Compound  Symmetry  Case  Functional  Remark  Result  observed
ceria (CeO$_{2}$)  -  at a pressure of 10 GPa  PBEsol  -  hole conductivity effective mass (directional harmonic mean) 1.272 m0  -
rock-salt strontium oxide  Fm$\bar{3}$m, No. 225  +2.25% biaxial strain in (001), no Poisson relaxation  PBEsol  -  hole conductivity effective mass (directional harmonic mean) 0.846 m0; elastic strain energy 11.06 meV/atom; average in-plane stress (tensile positive) 4.482 GPa  -
zinc-blende aluminum phosphide  F$\bar{4}$3m, No. 216  +3% biaxial strain in (001), no Poisson relaxation  LDA (VWN)  -  hole conductivity effective mass (directional harmonic mean) 0.316 m0  -
cubic Na$_{4}$Br$_{3}$F  Pm$\bar{3}$m, No. 221  -  PBEsol  doubtful  hole conductivity effective mass (directional harmonic mean) 1.461 m0  -
3C-silicon carbide  -  -  GFN1-xTB (tight binding)  -  hole conductivity effective mass (directional harmonic mean) 0.725 m0  hole mass 0.45 m_e (3C)
Cs2AgSbCl6 double perovskite  Fm-3m  at 6 GPa  r2SCAN  -  hole conductivity effective mass (directional harmonic mean) 0.317 m0  -
gallium phosphide  -  ε$_{biax}$ = -2.25% in the (001) plane  PBEsol  -  hole conductivity effective mass (directional harmonic mean) 0.212 m0; elastic strain energy 9.774 meV/atom; average in-plane stress (tensile positive) -3.447 GPa  unstrained GaP (F-43m): hole mass 0.5 m_e (mean value)
rock-salt sodium iodide  -  at a pressure of 1.5 GPa  PBE  -  hole conductivity effective mass (directional harmonic mean) 0.742 m0  -
cubic zinc oxide  F$\bar{4}$3m, No. 216  +1.2% strain applied along the [110] axis  PBEsol  -  hole conductivity effective mass (directional harmonic mean) 0.331 m0; Voigt–Reuss–Hill shear modulus 39.09 GPa; E$_{Hill}$ 107.6 GPa; elastic strain energy 0.468 meV/atom; uniaxial stress (tension positive) 1.343 GPa  unstrained ZnO (P63mc): Young's modulus 123.5 GPa (ceramic, pore-free); unstrained ZnO (hexagonal, P63mc): shear modulus 45 GPa (293 K, polycrystal average from single-crystal data); unstrained ZnO (wurtzite, P63mc): hole mass 0.59 m_e (single value)
indium phosphide  -  -  PBEsol  -  hole conductivity effective mass (directional harmonic mean) 0.112 m0; Voigt–Reuss–Hill shear modulus 32.37 GPa; E$_{Hill}$ 83.61 GPa; elastic stiffness constant C$_{11}$ 94.82 GPa; elastic stiffness constant C$_{12}$ 52.75 GPa; elastic stiffness constant C$_{44}$ 43.23 GPa  hole mass 0.56 m_e (300 K), shear modulus 36.5 GPa (zincblende, isotropic polycrystal average), Young's modulus 89 GPa, C11 102.2 GPa (zinc blende, 300 K), C12 57.6 GPa (single crystal, 298 K), C44 46 GPa
aluminum nitride  -  -  PBEsol  -  hole conductivity effective mass (directional harmonic mean) 0.679 m0  -
tetragonal B$_{2}$AlN$_{3}$  I$\bar{4}$m2, No. 119  -  PBE  doubtful  hole conductivity effective mass (directional harmonic mean) 0.794 m0  -
CaMg2Sb2  P-3m1  -1% biaxial strain in the (0001) plane  LDA  -  hole conductivity effective mass (directional harmonic mean) 0.211 m0; elastic strain energy 1.924 meV/atom; average in-plane stress (tensile positive) -1.101 GPa  -
zinc-blende ZnS  F-43m  -  PBEsol  -  hole conductivity effective mass (directional harmonic mean) 0.355 m0; Voigt–Reuss–Hill shear modulus 34.55 GPa; E$_{Hill}$ 90.60 GPa; elastic stiffness constant C$_{11}$ 107.9 GPa; elastic stiffness constant C$_{12}$ 66.10 GPa  hole mass 0.59 m_e (zincblende, 300 K), shear modulus 31.5 GPa (cubic), Young's modulus 75 GPa (zincblende), C11 98.1 GPa (zinc blende), C12 62.7 GPa (zinc blende)
c-boron phosphide  -  -  WC  -  hole conductivity effective mass (directional harmonic mean) 0.281 m0  -
fluorite calcium fluoride  -  -  RPBE  -  hole conductivity effective mass (directional harmonic mean) 2.198 m0  -
BN  F-43m  -1.2% uniaxial strain along [110]  PBEsol  -  hole conductivity effective mass (directional harmonic mean) 0.541 m0; elastic strain energy 2.745 meV/atom; uniaxial stress (tension positive) -11.28 GPa  -
zinc-blende SiGe  F-43m  -  WC  -  hole conductivity effective mass (directional harmonic mean) 0.146 m0  -
hexagonal lanthanum oxysulfide  -  at a pressure of 4 GPa  LDA  -  hole conductivity effective mass (directional harmonic mean) 1.498 m0  -
tetragonal lutetium niobate  I4$_{1}$/amd, No. 141  -  r2SCAN  -  hole conductivity effective mass (directional harmonic mean) 1.519 m0  -
wurtzite zinc selenide  P6$_{3}$mc, No. 186  at a pressure of 2 GPa  PBE  -  hole conductivity effective mass (directional harmonic mean) 0.272 m0  ZnSe (zincblende, F-43m) at ambient pressure: hole mass 0.6 m_e
rhombohedral Sc$_{2}$InAlN$_{4}$  R3m, No. 160  -  TPSS  -  hole conductivity effective mass (directional harmonic mean) 0.604 m0  -
tetragonal GaAlP$_{2}$  P$\bar{4}$m2, No. 115  ε$_{biax}$ = +1.2% in the (110) plane  r2SCAN  -  hole conductivity effective mass (directional harmonic mean) 0.284 m0; elastic strain energy 2.385 meV/atom; average in-plane stress (tensile positive) 1.710 GPa  -
aluminum arsenide  -  +1% [001] uniaxial strain, lateral dimensions fixed  PBE+D3(BJ)  -  hole conductivity effective mass (directional harmonic mean) 0.234 m0; elastic strain energy 0.779 meV/atom; uniaxial stress (tension positive) 1.089 GPa  -